DFT results

At the GGA-PBEsol level, the (100) surface of LaScIn intermetallic (No. 129) (9.4 Å thick) (remark: doubtful: the cells may differ in a second way, such as a distortion that only some of them made, so their differences needn't come from the stated change) shows a surface energy of 1.06 J/m2. According to HSE12, ordered Sn0.5Ge0.125Si0.375 (No. 160) has a density of states within about 0.4 eV of the Fermi level of 0.103 states/eV per atom. At the r²SCAN level, Sc6Ag5Bi intermetallic (No. 12) shows a density of states within about 0.4 eV of the Fermi level of 0.885 states/eV per atom. At the PBEsol+SOC level, NaCl-type plutonium monoantimonide shows a magnetic moment of 2.33 μB/atom. Experiment gives PuSb (Fm-3m) a saturation moment per atom of 0.34 μB (single crystal, 5 K, SQUID magnetization). At the WC level, the (110) surface of Pb3Sn2S3Se2 (I4mm) (8.9 Å film) (remark: doubtful: it includes the strain energy of another functional's geometry) shows a surface energy of 0.34 J/m2. At the r²SCAN level, the ordered Hf1.5Zr0.5Co(110) surface (No. 26) (11.4 Å thick) shows a work function of 3.38 eV. According to r²SCAN, ordered Zr0.8Ti0.2In (No. 123) has a density of states within about 0.2 eV of the Fermi level of 0.625 states/eV per atom. At the r2SCAN+SOC level, a Zr dopant on an Y site (Zr_Y) (10-fold site) in Y2NiGe6 (yttrium nickel germanide) (No. 6) (1 in every 8 substituted) (remark: doubtful: it includes the strain energy of another functional's geometry) shows a substitution energy of 0.64 eV. According to HSE, the (110) surface of Rh8Sn intermetallic (No. 139) (11.5 Å thick) has a density of states within about 0.2 eV of the Fermi level of 0.986 states/eV per atom. According to GGA-PBEsol, the (010) surface of AgZnGaS3 (silver zinc gallium sulfide) (No. 8) (9.5 Å thick) has an ionization potential of 5.87 eV. According to DFT-LDA, the (100) surface of AgCd2AlO4 (I-42m) (7.6 Å film) (remark: doubtful: it includes the strain energy of another functional's geometry) has a surface energy of 1.40 J/m2. According to HSE, the (110) surface of MgHf4N5 (magnesium hafnium nitride) (No. 87) (10.0 Å thick) (remark: doubtful: it includes the strain energy of another functional's geometry) has a surface energy of 2.55 J/m2. According to HSE, a neutral Ag vacancy (V_Ag) (site 4 of 5) in Ag12CuIn3 intermetallic (No. 123) (32-atom supercell) has a density of states within about 0.4 eV of the Fermi level of 0.270 states/eV per atom. At the HSE03 level, the (11-20) surface of HfCu2 (P6/mmm) (12.7 Å film) shows a work function of 4.17 eV. At the r²SCAN level, a neutral As interstitial in Ga8PAs4Sb3 (R3m) (48-atom cell) shows a largest shift of a host atom of 0.982 Å. According to LAK, Al3GaS4I4 (Cm) (remark: doubtful: it includes the strain energy of another functional's geometry) has a formation energy of -1.06 eV/atom.